crystal; space group; system; experiment; method; remark; result
Ta2Pd; Fmmm, orthorhombic; -; -; PET-MAD-S 1.6 (machine-learned potential); -; elastic Debye temperature 271.0 K
Pb2Sn2SeTe3; R3m; -; -; DFT-r2SCAN; -; energy of formation -0.42 eV/atom
CdSn2Se2Te; P3m1; -1.5% biaxial strain in the (0001) plane; -; DFT-PBEsol; without LO-TO splitting; top optical phonon 151 cm-1
BaSrAl4O8; P-31m; -; -; r²SCAN+D4; -; static permittivity 10.3
Mo2IrRh; I4/mmm, tetragonal; -; -; DFT-PBEsol; -; elastic Debye temperature 487.1 K
Ba2MgF6; I4/mmm, tetragonal; biaxially strained by +0.75% in the (001) plane; -; DFT-r2SCAN; -; "lattice constant a 4.064 Å; lattice constant c 16.26 Å; density 5.108 g/cm³; mean distance to the nearest neighbour 2.244 Å; shortest distance from Ba to its first shell of neighbours 2.596 Å; longest distance from Ba to its first shell of neighbours 3.182 Å"
Ruddlesden–Popper Sr4Ti3O10; -; biaxially strained by +1% in the (001) plane; -; DFT-r2SCAN; -; volume 12.8 Å³/atom
In4C2SSe; I-4, tetragonal; -; -; HSE12s; -; "calculated smallest direct gap 1.365 eV; hole mass (harmonic mean over directions) 0.232 m_e"
B20 RuGe; P213; -1% uniaxial strain along [111]; -; DFT-PBEsol; -; volume 14.0 Å³/atom
ScZnRhO4; Imma, orthorhombic; -; -; DFT-PBEsol; doubtful; "mean electronic relative permittivity 6.179; long-wavelength refractive index (mean over directions) 2.486"
CuIrSiS4; Imma, orthorhombic; lattice parameters set to CuIrGeS4 values; -; DFT-PBEsol; -; calculated smallest direct gap 1.242 eV
lithium selenogallate; P3m1, trigonal; -; LiGaSe2 (Pna21): band gap 3.65 eV (single crystal, 298 K); DFT-HSE06; -; "calculated smallest direct gap 0.875 eV; hole mass (harmonic mean over directions) 0.657 m_e"
Ca2O2Cl3; C2/m, monoclinic; under uniaxial strain of -1% in the [100] direction; -; MACE-MPA-0 (machine-learned potential); doubtful: it relaxed to a cell whose proportions differ from the given one's by over 8%; "energy relative to the unstrained cell 0.244 meV/atom; uniaxial stress, positive in tension -0.342 GPa"
SnSi5N8; Pm; -; -; DD-RSH-CAM; -; calculated band gap 5.54 eV
Na3VS3Se; R3m, rhombohedral; -; -; vdW-DF3-opt1; -; volume 39.2 Å³/atom
Nb3WO6; R3, rhombohedral; -; -; DFT-HSE06; -; calculated band gap 0.00 eV
ZrTaHf2; Fm-3m, cubic; -; -; SCAN; -; volume 20.3 Å³/atom
ordered CaSe0.25Te0.75; R3m, rhombohedral; -; -; DFT (LDA); doubtful: it includes the strain energy of another functional's geometry; energy of formation -1.43 eV/atom
KInCl4; I-4, tetragonal; -; -; MS2; -; hole mass (harmonic mean over directions) 1.534 m_e
Tl2AgRhH6; P-3m1; -; -; LAK; -; energy of formation -0.01 eV/atom
MgHgBeS3; Imm2; -; -; PBEsol+D3; -; hole mass (harmonic mean over directions) 0.444 m_e
Ca2IrPt3; R-3m, rhombohedral; -; -; HISS; without LO-TO splitting; top optical phonon 225 cm-1
Hf2ZrSe6; Cm, monoclinic; -; -; PET-MAD-S 1.6 (machine-learned potential); -; volume 25.6 Å³/atom
Si3C; P3m1, trigonal; pressurized to 20 GPa; -; DFT-r2SCAN; -; calculated band gap 0.00 eV
Sr2K3TlO4; Cm, monoclinic; -; -; MACE-MPA-0+D3(BJ) (machine-learned potential); -; volume 21.1 Å³/atom
AuGaTe2; I-42d, tetragonal; -; -; DFT-PBEsol; -; "shear modulus (Hill average) 20.55 GPa; Young's modulus (Hill average) 54.82 GPa; elastic constant C11 72.89 GPa; elastic constant C12 47.01 GPa; elastic constant C13 46.20 GPa; elastic constant C33 69.59 GPa"
Co2Al2Si; P-3m1, trigonal; under uniaxial strain of +1% in the [0001] direction; -; DFT-r2SCAN; -; "lattice constant a 3.853 Å; lattice constant c 4.955 Å; density 5.211 g/cm³; mean distance to the nearest neighbour 2.374 Å; shortest distance from Al to its first shell of neighbours 2.443 Å; longest distance from Al to its first shell of neighbours 2.836 Å"
CsCl3; R-3m; -; -; MACE-MPA-0 (machine-learned potential); -; "shear modulus (Hill average) 6.11 GPa; Young's modulus (Hill average) 15.57 GPa; elastic constant C11 23.25 GPa; elastic constant C12 10.87 GPa; elastic constant C13 3.25 GPa; elastic constant C33 22.97 GPa"
LaZn2Ge2; C2/m, monoclinic; -; -; DFT-HSE06; doubtful: it includes the strain energy of another functional's geometry; energy of formation -0.52 eV/atom
SrAgSb; P-6m2, hexagonal; -; SrAgSb (P63/mmc): longitudinal speed of sound 3.803 km/s (polycrystal, 295 K, ultrasonic pulse), transverse speed of sound 2.236 km/s (polycrystal, 295 K, ultrasonic pulse); DFT-PBEsol; -; "resistivity times mean free path, ρλ (mean over directions) 64.21 10⁻¹⁶ Ω m²; resistivity times mean free path, ρλ (in the basal plane) 59.28 10⁻¹⁶ Ω m²; resistivity times mean free path, ρλ (along c) 77.05 10⁻¹⁶ Ω m²; Poisson's ratio (Hill average) 0.273; longitudinal speed of sound in a polycrystal 3.660 km/s; transverse speed of sound in a polycrystal 2.046 km/s"
Zn2SeTe; P3m1; -; -; DFT-PBEsol; -; energy of formation -0.49 eV/atom
BaV2F6; P-31m, trigonal; -; -; r²SCAN+D3(BJ)-ATM; not the ground state; largest spin moment on one atom 2.434 μB